* rock-salt YbS [Fm-3m]: r²SCAN-L TO phonon at Γ 222 cm⁻¹; vs observed: zone-centre TO phonon = 199 cm⁻¹ (IR)
* strontium azide [Fddd]: PBE electronic permittivity 2.88
* C15 LuFe2: rev-vdW-DF2 net magnetic moment 1.0 μB/atom; vs observed: saturation moment per atom = 0.95 μB (lower end of the range 2.85-3.00 quoted from two earlier measurements)
* CaTe2O5 [P2_1/c]: HSE06+D3 formation energy -1.7 eV/atom
* quartz-type gallium orthoarsenate: SCAN isotropic shear modulus 22.5 GPa, isotropic Young's modulus 56.4 GPa, isotropic Poisson's ratio 0.256, elastic constant C11 54.8 GPa, elastic constant C12 23.3 GPa, elastic constant C13 24.9 GPa; vs observed: C11 = 59.32 GPa (single crystal, Brillouin spectroscopy), C12 = 21.1 GPa (single crystal, Brillouin spectroscopy)
* pyrite-type rhodium diselenide [Pa-3]: rVV10 formation energy -0.4 eV/atom
* PrNi5 [P6/mmm]: BLYP (remark: 4f moments left out) spin moment of Ni 0.37 μB
* lithium trivanadate [P2_1/m]: LDA (remark: the highest polar mode's) TO phonon at Γ 1040 cm⁻¹
* tetragonal thallium monoselenide [I4/mcm]: r²SCAN0 lattice constant a 8.132 Å, lattice constant c 7.040 Å; vs observed: a = 8.02, c = 7 Å (tetragonal, single crystal, X-ray diffraction)
* calcite-type ferric borate: PBE+D3 (remark: D3 may have made this false) highest phonon at Γ with LO-TO splitting 1256 cm⁻¹
* ScAg2 [I4/mmm]: PBEsol volume 18 Å³/atom
* CdSc2S4 [Fd-3m]: r2SCAN volume 22 Å³/atom
* La3Se4 [I-43d]: LDA longitudinal speed of sound 4.29 km/s, transverse speed of sound 2.28 km/s, Debye temperature 260 K; vs observed: Debye temperature = 201 K (calorimetric, low-temperature heat capacity)
* chalcopyrite silver aluminium sulfide: LDA volume 20 Å³/atom; vs observed: volume = 20.80 Å³/atom (diffraction)
* Zn4Si2O7(OH)2·H2O [Imm2]: RPBE bulk modulus 72 GPa; vs observed: bulk modulus = 74 GPa (hemimorphite, adiabatic, Hill average from single-crystal moduli)
* chiolite Na5Al3F14: r2SCAN cohesive energy 4.81 eV per atom
* RuSe2 [Pa-3]: B3LYP formation energy -0.5 eV/atom; vs observed: formation enthalpy = -160 kJ/mol (at 298 K, from decomposition pressures)
* zircon-type holmium orthovanadate: SCAN volume 13 Å³/atom; vs observed: volume = 13.30 Å³/atom (diffraction)
* rhombohedral Bi [R-3m]: rVV10 lattice constant a 4.632 Å, lattice constant c 12.072 Å; vs observed: a = 4.55 Å (hexagonal axes)
* dreyerite (BVO): AM05 lattice constant a 7.330 Å, lattice constant c 6.405 Å; vs observed: a = 7.303, c = 6.458 Å (dreyerite, zircon type)
* hcp yttrium [P6_3/mmc]: r²SCAN+rVV10 longitudinal speed of sound 4.26 km/s, transverse speed of sound 2.55 km/s, Debye temperature 261 K; vs observed: longitudinal speed of sound = 4280 m/s (α), transverse speed of sound = 2.4 km/s, Debye temperature = 258 K (α, from elastic constants, at 0 K)
* RbCu2VS4 [Ama2], on the r2SCAN structure: mTASK computed least direct gap 1.67 eV; vs observed: band gap = 1.45 eV (optical measurement)
* orthorhombic tungsten telluride: revPBE+D3 volume 24 Å³/atom
* perovskite potassium magnesium trifluoride [Pm-3m]: SCAN lattice constant a 3.956 Å; vs observed: a = 4.01 Å (E2_1 (perovskite type))